Computed values

When LiCoO2 (R-3m) is measured, a = 2.815, c = 14.05 Å. PBE predicts that layered LiCoO2 (R-3m) has a lattice constant a of 2.849 Å and a unit-cell edge length c of 14.019 Å. When RbCl (Fm-3m) is measured, the zone-centre LO phonon is 173 cm⁻¹ (infrared reflectivity oscillator fit). PBE predicts that rock salt rubidium chloride (Fm-3m) has a highest phonon frequency as q → 0 including the nonanalytic term of 161 1/cm and a νLO(Γ) of 161 1/cm. LAK predicts that KSb5S8 (Pc) (remark: it relaxed far from the starting structure) has a formation energy of -0.49 eV atom⁻¹. When CaBr2 (Pnnm) is measured, a = 6.584, b = 6.871, c = 4.342 Å (diffraction, on the paper's own axes). B3LYP gives orthorhombic calcium bromide a lattice constant a of 6.910 Å, a b of 6.934 Å and a unit-cell edge length c of 4.427 Å.